Calculated properties

GGA-PBEsol gives In3AlO6 (R3, no. 146) (biaxially strained by +1.5% in the (11-20) plane, cell otherwise fixed) a mean electron effective mass of 0.19 m_e.
LDA predicts that Ba2P (R-3m) has a formation energy of -0.8 eV/atom.
GGA-PBEsol gives BaCaZr2O6 (P4/mmm, no. 123) (under 10 GPa) a calculated band gap of 3.3 eV.
PBE0 gives HfGe3O8 (P-42m, no. 111) (fixed HfSn3O8 cell) a calculated band gap of 2.1 eV.
GGA-PBEsol predicts that YAlO3 (Cm, no. 8) has a calculated band gap of 3.4 eV.
rev-vdW-DF2 gives half-Heusler ScPdSb (F-43m) a Poisson's ratio (Hill average) of 0.306, a longitudinal speed of sound in a polycrystal of 4.845 km/s, a transverse speed of sound in a polycrystal of 2.562 km/s and an elastic Debye temperature of 308.0 K.
LDA predicts that cubic GaAs (under 3 GPa) has a mean electron effective mass of 0.04 m_e. Measurements on GaAs (zincblende, F-43m) at ambient pressure find an electron mass of 0.065 m_e (300 K).
GGA-PBEsol gives MoGeSi (I4mm, no. 107) a density of states within about 0.2 eV of the Fermi level of 0.126 states/eV per atom.
SCAN gives ZrNbN2 (P4/mmm, no. 123) a density of states within about 0.2 eV of the Fermi level of 0.420 states/eV per atom and a mean Fermi velocity of 8.833 10⁵ m/s.
SevenNet-0 (machine-learned potential) predicts that a 2D sheet of LiO4I has a mean in-plane Young's modulus of the sheet of 16.64 N/m.
rSCAN predicts that Sn3C2Ge (Cm, no. 8) has a density of states within about 0.4 eV of the Fermi level of 0.092 states/eV per atom.
WC predicts that ZrNiSn (P-62m, no. 189) has a volume of 18 Å³/atom. As measured, ZrNiSn (F-43m) has a volume of 18.91 Å³/atom (diffraction).
PET-OMAD-S (machine-learned potential) gives CuPt-ordered InGaSb2 ([0001] axis strained uniaxially by -1%) an energy relative to the unstrained cell of 0.709 meV/atom and a uniaxial stress, positive in tension of -0.737 GPa.
r2SCAN+D3(BJ) predicts that HfMoS4 (P-6m2, no. 187) (fixed WMoS4 cell) has a mean distance to the nearest neighbour of 2.429 Å and a mean distance from the Hf site to its 6 nearest neighbours of 2.460 Å.
LDA predicts that a 2D sheet of ZrSnSe4 (uniaxial strain of +1.2% in the sheet plane, transverse to the shortest primitive vector) has a density of states within about 0.2 eV of the Fermi level of 0.194 states/eV per atom, an energy relative to the unstrained cell of 0.764 meV/atom and a uniaxial stress, positive in tension of 0.625 N/m.
LDA predicts that Ta2W (Fmmm) has a density of states within about 0.2 eV of the Fermi level of 0.913 states/eV per atom and a mean Fermi velocity of 5.704 10⁵ m/s.
PBE+D3(BJ) predicts that Zr5S8Se2 (P-3m1, no. 164) has a mean electron effective mass of 0.56 m_e.
MACE-MPA-0 (machine-learned potential) predicts that Li2TaNbO6 (P4/m, no. 83) (under 10 GPa) has a volume of 11 Å³/atom.
PBE+D3(BJ) gives NbAs2 (I4/mmm, no. 139) (fixed WAs2 cell) a mean distance to the nearest neighbour of 2.695 Å and a mean distance from the Nb site to its 8 nearest neighbours of 2.695 Å.
GGA-PBE predicts that MnCoNi6 (C2/m) (+1% biaxial strain in the (001) plane, other dimensions held) has a mean distance to the nearest neighbour of 2.488 Å, a shortest distance from Co to its first shell of neighbours of 2.487 Å and a longest distance from Co to its first shell of neighbours of 2.528 Å.
PW91 predicts that MnSb2FeO6 (R3, no. 146) has a net magnetic moment of 0.1 μB/atom.
r2SCAN+rVV10 gives In2Al4N5Sb (P3m1, no. 156) (biaxially strained by +2% in the (0001) plane, cell otherwise fixed) a density of states within about 0.4 eV of the Fermi level of 0.110 states/eV per atom.
GGA-PBEsol predicts that LuInScAlO6 (R3, no. 146) has a volume of 11 Å³/atom.
WC gives NaSbSe2 (R-3m, no. 166) a volume of 26 Å³/atom.
GGA-PBE gives BaHg (Pm-3m) (+2% biaxial strain in the (001) plane, other dimensions held) a mean distance to the nearest neighbour of 3.696 Å, a shortest distance from Hg to its first shell of neighbours of 3.696 Å and a longest distance from Hg to its first shell of neighbours of 3.696 Å.
GGA-PBE gives PbSrZr2O6 (P4/mmm, no. 123) (remark: doubtful) a mean electron effective mass of 0.84 m_e.
r²SCAN gives HgZnS2 (P63mc, no. 186) ([11-20] axis strained uniaxially by +1.6%) a calculated smallest direct gap of 0.764 eV.
PET-OMat-S (machine-learned potential) gives Pb2ZrNbO6 (P4/mmm, no. 123) (under 9 GPa) a volume of 14 Å³/atom.
GGA-PBEsol gives ZnAl2CGe (P3m1, no. 156) a density of states within about 0.2 eV of the Fermi level of 0.404 states/eV per atom.
r²SCAN gives RbBe3NiF9 (P-6c2, no. 188) a largest spin moment on one atom of 1.790 μB.
MACE-MPA-0 (machine-learned potential) gives HfZrTi2O8 (P422) a lowest optical phonon at the zone centre (negative if imaginary) of 52.75 cm⁻¹.
GGA-PBEsol predicts that WTaO4 (P-421m, no. 113) (fixed WIrO4 cell) has a density of states within about 0.4 eV of the Fermi level of 0.365 states/eV per atom.